Computed values

With r²SCAN, we obtain for the (102) facet of ScSbTe₃ in Pnma (remark: may be polar) a γ_surf of 0.16 J/m2.
With r²SCAN, we obtain for L12 FePd₃ (transition: Curie) a ΔE (magnetically ordered → spin-disordered) of 107 meV per spin, a fraction of the local moment magnitude retained in the spin-disordered state of 101 % and a pressure change on spin disordering of 0.1 GPa.
With derived from r2SCAN and from the RPA on formation and cohesion (on r2SCAN's orbitals), we obtain for Zr₈N₅ in R-3m an absolute deviation of the functional's formation energy E_f from the RPA value of 0.075 eV per atom.
Calculations on Ba₂LaFe₃O₉ in P-3m1 with r²SCAN yield a mass density of 6.63 g/cc, a ΔE vs. competing phases of 23 meV atom⁻¹ and an E_coh of 5.58 eV per atom.
With r²SCAN, we obtain for Sr₅Si₂Bi in I4/mcm a bulk modulus B0 of 34 GPa.
Calculations on the (116) facet of ZrNi₂Al₅ in I4/mmm (non-spin-polarized) with r²SCAN yield a work function of 4.22 eV.
Calculations on Pt₂V₈O₁₅ in C2/c with r²SCAN yield a shear modulus of elasticity of 71 GPa and a Young's modulus E of 190 GPa.
With r2SCAN+rVV10, we obtain for Ra₂IrO₅ in Pnma a shear modulus of elasticity of 49 GPa and a Young's modulus E of 124 GPa.
With HSE, we obtain for Zn₈Te₇S in P-42m a computed bandgap energy of 2.23 eV.
With r²SCAN, we obtain for BaSc₂O₄ in C2/c a mean atomic volume of 14.0 Å³ per atom. As measured, BaSc2O4 (C2/c) has a volume of 14.05 Å³/atom (diffraction).
Calculations on Cr₂Rh₅ in C2/c with r²SCAN yield an E_form of -0.11 eV per atom.
With r2SCAN+rVV10, we obtain for SiH in P-3m1 a mean atomic volume of 16.2 Å³ per atom. In the lab, it shows a volume of 17.15 Å³/atom (diffraction).
Calculations on Lu₂Co₂I in P6₃/mmc with r²SCAN yield a mass density of 8.86 g/cc, a ΔE vs. competing phases of 31 meV atom⁻¹, an E_coh of 4.42 eV per atom and a total DOS at the Fermi energy of 0.34 per eV per atom.
Calculations on K₂Na(O₂)₂ in Ibam with r²SCAN yield an E_form of -1.10 eV per atom.
Calculations on SO2 in Aea2 with r2SCAN+D4 yield an E_form of -1.06 eV per atom.
Calculations on β-triberyllium dinitride with r²SCAN yield a total magnetic moment per atom of 0.00 μ_B/atom.